DFT results

ordered Sn0.5Ge0.5C, two-dimensional (2D) nanosheet
functional: PBE+D3(BJ)
mean in-plane Young's modulus of the sheet: 116.6 N/m

barium bismuth tantalum oxide (Ba2BiTaO6) [I4/m], neutral vacancy on the Ba sublattice, supercell size: 30 atoms
functional: HSE06@PBE
calculated widest gap near the Fermi level: 2.323 eV
calculated gap between filled and empty levels: 1.429 eV
measured: Ba2BiTaO6 (R-3): band gap 3.2 eV (film, 40 nm, optical absorption)

ordered Hg0.5Zn0.5S0.5Se0.5 [P3m1]
functional: DFT-LDA
calculated gap between filled and empty levels: 0.000 eV

CsPbBrCl2 perovskite [P4/mmm]
functional: r2SCAN+D3(BJ)
remark: doubtful: the cell and its end members may not have kept one structure
energy of mixing from CsPbCl3 and CsPbBr3 in the Pm-3m structure: 1.801 meV/atom

rock-salt scandium bismuthide
functional: PET-MAD-S 1.6 (machine-learned potential)
volume: 27.3 Å³ per atom

PdAu intermetallic [R-3m], (10-10) surface plane, film thickness 6.5 Å
functional: PET-OMAD-S (machine-learned potential)
surface energy: 1.51 J/m²

3R-tungsten disulphide, two-dimensional (2D) nanosheet, 1-layer slab
functional: HSE06@PBE
ionization potential: 5.87 eV
measured: WS2 (R3m): ionisation energy 5.74 eV (film, 1 layer)

MnP-type palladium monogermanide, (010) surface plane, film thickness 5.3 Å
functional: GGA-PBE
mean distance to the nearest neighbour: 2.494 Å
distance between the film's outermost nuclei: 3.358 Å
shortest distance between two atoms: 2.492 Å

NbSnS2Se2 [Cm]
functional: PBE+D3(BJ)
density of states within about 0.2 eV of the Fermi level: 0.396 states/eV per atom

platinum(IV) sulfide [P-3m1], two-dimensional (2D) nanosheet, 1-layer slab
functional: r2SCAN meta-GGA
electron affinity: 4.61 eV

NbMo2CN2 [P3m1], P replacing C, on 1 of 4 sublattice sites
functional: rVV10
density of states within about 0.4 eV of the Fermi level: 0.356 states/eV per atom

Sn2GeSeTe2 [P3m1]
functional: GGA-PBE
lattice constant a: 4.330 Å
lattice constant c: 10.97 Å
density: 6.003 g/cm³
mean distance to the nearest neighbour: 2.941 Å
shortest distance between two atoms: 2.890 Å

α-MoSi2 [I4/mmm], (110) surface, 11.4 Å film
functional: DFT-LDA
density of states within about 0.2 eV of the Fermi level: 0.396 states/eV per atom

magnesium iodide, two-dimensional (2D) nanosheet
functional: PBE+D4
electron affinity: 2.83 eV

C49 TiSi2 [Cmcm], (001) surface, 5.3 Å film
functional: GGA-PBEsol
surface energy: 1.96 J/m²

HfTaS2Se2 [Pm]
functional: PBE+D3(BJ)
mean spacing of the layers: 5.922 Å